DFT results

Compound & Space group & Method & Remark & Computed electronic band gap [eV] & expt. \\
\hline
Mg₂InAsN₄ & Pmn2₁ & DD-r²SCANH with spin-orbit coupling & - & 3.59 & - \\
Li2CdI4 & I-42m & an optimally tuned hybrid with spin-orbit coupling & - & 5.08 & - \\
Ta9VO25 & I-4 & DFT (r2SCAN) & - & 3.03 & - \\
Ba(ClO₄)₂ & Fddd & evGW0 & - & 10.45 & - \\
chalcopyrite CuAlSe2 & I-42d & HSE06+D3 & - & 2.48 & band gap = 2.5 eV (optical absorption and thermoreflectance) \\
Ag₂SiO₃ & P2₁2₁2₁ & hybrid DFT (HSE06) & - & 2.03 & - \\
Ti₇Al₆ & R-3m & DFT (r2SCAN) & - & 0.00 & - \\
In₆S₇ & P2₁/m & HSE06 with spin-orbit coupling & - & 0.69 & band gap = 0.93 eV (optical band-edge spectroscopy) \\
Pb2SnO4 & P42/mbc & hybrid DFT (HSE06) & - & 3.23 & - \\
YGaTe2 & P21/m & DD-RSH-CAM with spin-orbit coupling & - & 1.14 & - \\
LiNO₃ & R-3c & hybrid DFT (HSE06) & - & 5.11 & - \\
pyrite-type MgSe₂ & - & evGW0 & - & 3.44 & - \\
CaAu₄Ge₂ & Cmmm & DFT (r2SCAN) & - & 0.00 & - \\
CaGe2O5 & Pbam & DD-RSH-CAM with spin-orbit coupling & - & 6.43 & - \\
rooseveltite (BiAsO₄) & - & G0W0 with spin-orbit coupling & - & 4.93 & - \\
Ba₂CrO₄ & P2₁/c & r²SCAN+U & - & 1.87 & - \\
HfSiO4 & I41/amd & hybrid DFT (HSE06) & - & 7.31 & HfSiO4 (amorphous): band gap = 6.0 eV \\
BaHg₂Sn₂ & C2/m & DFT (r2SCAN) & - & 0.00 & - \\
DyICl₂ & C2/m & r²SCAN+rVV10 & 4f levels left out & 3.77 & - \\
Sr2AlTaO6 & P4/mmm & r²SCAN0 & - & 3.57 & - \\
ordered CuGa₀.₅Al₀.₅S₂ & I-4 & an optimally tuned hybrid with spin-orbit coupling & - & 2.89 & - \\
Ba3InN & P4/mbm & hybrid DFT (HSE06) & - & 0.00 & - \\
TbAgTe₂ & P-42₁m & r²SCANh & 4f levels left out & 1.58 & - \\
ordered InTe₀.₅Se₀.₅ & P-6m2 & hybrid DFT (HSE06) & - & 0.70 & - \\
SbP & R3m & hybrid DFT (HSE06) & - & 0.00 & - \\
RbPd₂Se₃ & P-3m1 & DFT (r2SCAN) & - & 0.90 & - \\
ZnIn₂SnP₄ & I-42m & DD-r²SCANH with spin-orbit coupling & - & 1.52 & - \\
PrNHCl & P6₃mc & hybrid DFT (HSE06) & 4f levels left out & 4.81 & - \\
CaHgO₂ & R-3m & hybrid DFT (HSE06) & - & 3.84 & - \\
ZnBe₂Se₃ & Cc & an optimally tuned hybrid with spin-orbit coupling & - & 4.03 & - \\
Na₃Sr₂SbO₆ & Fddd & PBE0 & - & 4.77 & - \\
ordered In₁.₅Ga₀.₅O₃ & R-3 & hybrid DFT (HSE06) & - & 3.03 & - \\